- K5LiBr6 (C2/m): r²SCAN+rVV10 average QTAIM atomic volume of K 21.6 Å³, average QTAIM atomic volume of Li 4.7 Å³, average QTAIM atomic volume of Br 46.2 Å³
- LaInGe2 (P4/mmm): DFT-r2SCAN d<sub>NN</sub>(In–Ge) 3.17 Å, d<sub>NN</sub>(La–Ge) 3.17 Å
- O<sub>8</sub>P<sub>2</sub>TlW (P-1): r²SCAN+U shifted to the HSE06 gap RI at 589 nm (vibration direction 42° from b) 1.81, refractive index at 589 nm at 46° to the c axis 2.00, n(589 nm) at 46° from the a axis 2.04
- F<sub>5</sub>NaORb<sub>2</sub>Ti (I4mm): DFT-r2SCAN average net Bader charge per Rb atom 0.90 e, average net Bader charge per Na atom 0.90 e, average net Bader charge per Ti atom 2.39 e, average net Bader charge per O atom -1.10 e, average net Bader charge per F atom -0.80 e
- Al<sub>8</sub>GeIr<sub>2</sub> (C2/m): DFT-r2SCAN interband ε<sub>2</sub> at 0.5 eV 25, interband ε<sub>2</sub> at 0.75 eV 25, interband ε<sub>2</sub> at 1 eV 18, interband ε<sub>2</sub> at 1.25 eV 18, interband ε<sub>2</sub> at 1.5 eV 21, interband ε<sub>2</sub> at 2 eV 28
- C<sub>6</sub>H<sub>2</sub>KN<sub>3</sub>O<sub>7</sub> (P2<sub>1</sub>/m): DFT-HSE06 calculated band-gap energy 2.66 eV
- U2RhC2 (I4/mmm): DFT-r2SCAN average net Bader charge per U atom 1.83 e, average net Bader charge per Rh atom -0.57 e, average net Bader charge per C atom -1.55 e
- C<sub>8</sub>H<sub>5</sub>Br<sub>3</sub>FNO (P-1): r²SCAN+rVV10 volume 13.2 A^3/atom; vs measured: volume 14.17 Å³/atom (296 K, diffraction)
- H2Te2O3F4 (Fdd2): r²SCAN+rVV10 n(H 1s) per atom summed over filled states 0.3, occupied H 1s band center relative to the valence band maximum -6.07 eV, n(Te 5s) per atom summed over filled states 1.5, occupied Te 5s band center relative to the valence band maximum -7.44 eV, n(Te 5p) per atom summed over filled states 1.7, occupied Te 5p band center relative to the valence band maximum -4.06 eV
- B-ditantalum pentoxide: DFT-r2SCAN r2SCAN band gap before spin-orbit correction 3.67 eV; vs measured: Ta2O5 (phase not stated): band gap 4.2 eV (300 K)
- TlCeCu2Cl8 (Cmmm): r²SCAN+U volume 29.1 A^3/atom
- La2Ni4In3 (Cmce): DFT-r2SCAN average net Bader charge per La atom 1.29 e, average net Bader charge per Ni atom -0.59 e, average net Bader charge per In atom -0.07 e
- C22H22Cl2S2 (P-1): r²SCAN+rVV10 formation energy -0.08 eV/atom
- B<sub>22</sub>H<sub>2</sub>Li<sub>2</sub>O<sub>43</sub>Sr<sub>8</sub> (P-1): DFT-HSE06 calculated band-gap energy 6.10 eV
- F<sub>2</sub>K<sub>3</sub>O<sub>5</sub>Pu<sub>2</sub> (I4/mmm): DFT-r2SCAN formation energy -2.94 eV/atom
- Mn3Sn5Br16 (Cm): r²SCAN+U+rVV10 formation energy relative to the convex hull 49 meV atom⁻¹, mass per unit volume 4.36 g cm⁻³, ΔH<sub>f</sub> (incl. SOC) -0.934 eV/atom